Computed values

monoclinic V4LiO5 (space group C2/m); DFT (r2SCAN); volume 9.3 Å³ per atom
orthorhombic MnLi2N2 (space group Ibam); hybrid DFT (HSE06); theoretical least direct gap 2.14 eV
orthorhombic CaC3 (space group Immm); DFT (r2SCAN); density 2.60 g/cm³; cohesive energy 6.21 eV/atom; states at Fermi level 0.23 per eV per atom
tetragonal Ga2PtIrY (space group P4/nmm), no spin; DFT-PBE; theoretical band gap 0.00 eV
rhombohedral VCO3 (space group R-3c); DFT (r2SCAN); density 3.80 g/cm³; energy above competing phases 138 meV/atom; cohesive energy 6.02 eV/atom
monoclinic HgS (space group C2/c); r2SCAN+rVV10; density 7.94 g/cm³; energy above competing phases 28 meV/atom; cohesive energy 2.12 eV/atom [experiment: HgS (phase not stated): density = 8.1 g/cm³ (given as specific gravity), cohesive energy = 391 kJ/mol (heats of formation)]
tetragonal BePd2Co2 (space group I4/mmm); DFT (r2SCAN); formation energy -0.01 eV per atom
monoclinic Sn2AgYSe4 (space group C2/m); HSEsol; theoretical least direct gap 1.27 eV; density 6.08 g/cm³; energy above competing phases 63 meV/atom
BaB2O3F2 (space group P3); DFT-PBE; net magnetic moment 0.00 μB per atom
tetragonal CdNaRbSe2 (space group I-4m2), temperature: 300; r2SCAN+rVV10; lattice thermal conductivity in its best direction at 300 K by the Boltzmann equation in r2SCAN 1.24 W/(m K); mean lattice thermal conductivity with one isotope of each element at 300 K by the Boltzmann equation in r2SCAN 1.05 W/(m K); share of the heat-carrying phonons' scattering that is by four-phonon collisions at 300 K by the Boltzmann equation in r2SCAN 25 %; free path beyond which half of the heat is carried at 300 K by the Boltzmann equation in r2SCAN 12.8 nm
trigonal HeCs2SiF6 (space group P-3m1); r2SCAN0; volume 21.7 Å³ per atom
orthorhombic HfSrO3 (space group Pnma); DFT (r2SCAN); formation energy -3.65 eV per atom [experiment: formation enthalpy = -426.26 kcal/mol (298 K)]
monoclinic CuNaS2 (space group C2/m); hybrid DFT (HSE06); theoretical band gap 0.00 eV
rhombohedral Li2GeCl6 (space group R-3); DFT (r2SCAN); volume 22.2 Å³ per atom
rhombohedral ZnHfB2O6 (space group R3); DFT-PBE; net magnetic moment 0.00 μB per atom
antifluorite K2S; DFT-PBE; theoretical least direct gap 2.50 eV
orthorhombic TlCsCl2 (space group Imma); r2SCAN+rVV10; volume 31.6 Å³ per atom
orthorhombic ScB3C (space group Cmmm); DFT (r2SCAN); volume 9.9 Å³ per atom
double perovskite MoMnSr2O6 (space group P2_1/c); r2SCAN+U; largest atomic moment 4.16 μB; magnetisation 0.00 T; lead of parallel spins over the best other order -14 meV per magnetic atom [experiment: ordered moment = 4.17 μB (for Mn, 1.8 K, neutron powder diffraction)]
tetragonal Mo2W3La2N9 (space group P4/mmm); DFT (r2SCAN); volume 12.3 Å³ per atom
monoclinic NiLiO2 (space group Cc); DFT (r2SCAN); volume 8.4 Å³ per atom
monoclinic Bi2RbF7 (space group C2/m); r2SCAN+rVV10; formation energy -2.73 eV per atom
tetragonal VFeO4 (space group I4_1md), transition: Néel; PBE+U linear response, Monte Carlo; Néel temperature by linear response 144 K [experiment: VFeO4 (P-1): Néel temperature = 22 K (for Fe, of the Fe moments, by heat capacity and magnetic susceptibility, on a polycrystal)]
tetragonal InYLi2O4 (space group I-4m2); DFT (r2SCAN); formation energy -2.52 eV per atom
GdCuW2O8 (space group P2/c); r2SCAN+U (remark: the magnetic order is undecided); largest atomic moment 6.85 μB; magnetisation 0.00 T; lead of parallel spins over the best other order 0.0 meV per magnetic atom
tetragonal TiTl4O4 (space group I-4); hybrid DFT (HSE06); theoretical least direct gap 2.78 eV; density 6.97 g/cm³; energy above competing phases 44 meV/atom
Mn2SiO5 (space group C2/c); DFT (r2SCAN); largest atomic moment 3.23 μB; magnetisation 0.00 T; lead of parallel spins over the best other order -78 meV per magnetic atom
rhombohedral Ni2O3 (space group R-3); DFT (r2SCAN); net magnetic moment 0.00 μB per atom
tetragonal RuY2Te2 (space group I-42d); r2SCAN+rVV10; bulk modulus 83 GPa
cubic NiAgF3 (space group Pm-3m); PBE+U; net magnetic moment 0.00 μB per atom
cubic InZn2CsF6 (space group Fm-3m); hybrid DFT (HSE06); theoretical band gap 4.46 eV
rhombohedral Cr4Li3F12 (space group R-3); r2SCAN+U; volume 11.8 Å³ per atom